AM05 run on CaMnSb2 (space group P4/nmm), biaxially strained by +3% in the (001) plane, cell otherwise fixed finished: magnetic moment = 0.00 μB per atom
DFT (PBEsol) run on CuCd2GaS4 (space group I-42m) finished: electron effective mass = 0.10 electron masses
PET-OMat-S (machine-learned potential) run on WCuRu3 (space group Cm) (remark: without LO-TO splitting) finished: highest zone-center phonon = 220 cm⁻¹
mTASK run on SiSeS (space group Pm) finished: calculated band gap = 4.09 eV
HSE06 hybrid DFT run on Pb2NiWO6 (space group C2/m) finished: largest spin moment on one atom = 1.750 μB
WC run on AgInTe2 (space group P3m1) finished: volume = 33.0 Å³ per atom; vs experiment: AgInTe2 (I-42d): volume = 33.02 Å³/atom (diffraction)
HSE06 hybrid DFT run on VAg3 (space group I4/mmm) (remark: not the ground state) finished: magnetic moment = 0.90 μB per atom
DFT-LDA run on Ir4Co5Ni (space group P-6m2) finished: magnetic moment = 0.91 μB per atom
PET-OMat-S+D3(BJ) (machine-learned potential) run on Cu2MgCl4 (space group Ama2) finished: volume = 21.3 Å³ per atom
PBEsol+DMFT run on HfCo2Al5 (space group I4/mmm) finished: largest lasting moment of a d shell in the paramagnet = 0.151 μB, largest instantaneous moment of a d shell = 1.316 μB, mass enhancement of the quasiparticles = 1.234
HISS run on Ni4Au2CuAgPb8 (space group C2/m), pressure: 3 GPa finished: calculated band gap = 0.00 eV
MS2 run on TaNiGa2 (space group P4/mmm) finished: density of states within about 0.2 eV of the Fermi level = 0.495 states/eV per atom
LDA+SOC run on LuZr8 (space group P6/mmm) finished: calculated band gap = 0.00 eV
HSE06 hybrid DFT run on Sr4SeTe3 (space group Cmmm) finished: calculated band gap = 2.49 eV
r2SCAN meta-GGA run on In3GaS4Te2 (space group Cm) finished: lattice constant a = 13.71 Å, lattice constant b = 4.022 Å, lattice constant c = 11.90 Å, density = 4.465 g/cm³, mean distance to the nearest neighbour = 2.470 Å, β of the conventional cell = 115.3 °
HSE06 hybrid DFT run on Ga4Al3P6As (space group R3m), fixed In4Al3P6As cell finished: calculated smallest direct gap = 1.679 eV
HSE06 hybrid DFT run on spinel Ni2GeO4, pressure: 5 GPa finished: calculated band gap = 4.00 eV
DFT-LDA run on Ti2SiCrC4 (space group P3m1) finished: density of states within about 0.2 eV of the Fermi level = 0.340 states/eV per atom, spin polarisation near the Fermi level = 1.64 %, largest spin moment on one atom = 1.466 μB
LAK run on C6H8Cl2N2Pt (space group P2/c) finished: electron effective mass = 1.42 electron masses
r2SCAN meta-GGA run on AgCuAl2Se4 (space group I-42m) finished: volume = 23.0 Å³ per atom
HSE06+D3(BJ) run on C2H7ClN4O5 (space group P21/c) finished: calculated band gap = 6.71 eV
r2SCAN meta-GGA run on CaPtGa6 (space group P4/mmm) finished: lattice constant a = 4.257 Å, lattice constant c = 8.294 Å, density = 7.219 g/cm³, mean distance to the nearest neighbour = 2.617 Å
DFT (PBEsol) run on FePt6Pd (space group Pmm2) finished: density = 18.81 g/cm³, mean distance to the nearest neighbour = 2.687 Å, lattice constant a = 2.728 Å, lattice constant b = 9.159 Å, lattice constant c = 4.710 Å, mean distance from the Pt site to its 12 nearest neighbours = 2.764 Å
DFT (PBEsol) run on Si4Ge3Sn (space group Pmm2) (remark: without LO-TO splitting) finished: highest zone-center phonon = 400 cm⁻¹
PET-OMat-S (machine-learned potential) run on HgBe3S3Te (space group R3m) finished: elastic constant C44 = 7.53 GPa, Poisson's ratio (Hill average) = 0.327, longitudinal speed of sound in a polycrystal = 3.817 km/s, transverse speed of sound in a polycrystal = 1.937 km/s, elastic Debye temperature = 241.6 K
SevenNet-0 (machine-learned potential) run on HfTiTa2Si8 (space group P2) finished: formation energy = -0.52 eV per atom
DFT (PBEsol) run on Li2RhGa (space group F-43m), (001) in-plane biaxial strain of -1.2% finished: density of states within about 0.2 eV of the Fermi level = 0.328 states/eV per atom, mean Fermi velocity = 7.734 10⁵ m/s, energy relative to the unstrained cell = 1.330 meV/atom, mean in-plane stress, positive in tension = -1.192 GPa
DFT (PBEsol) run on Ag4ScGaB2S8 (space group C2) finished: calculated band gap = 1.60 eV
optB88-vdW run on GaBiS (space group C2/m), (100) in-plane biaxial strain of +1% finished: calculated smallest direct gap = 0.228 eV
HSE06 hybrid DFT run on high-pressure clinoenstatite (MgSiO3), shear strain of +1.8% between the [001] and [010] directions finished: mean distance to the nearest neighbour = 1.696 Å, shortest distance from O to its first shell of neighbours = 1.586 Å, longest distance from O to its first shell of neighbours = 1.680 Å
PET-OMat-S (machine-learned potential) run on HfMn2Ni9 (space group P4/mmm) finished: formation energy = -0.24 eV per atom
rev-vdW-DF2 run on SO4 (space group C2/c) finished: calculated band gap = 0.00 eV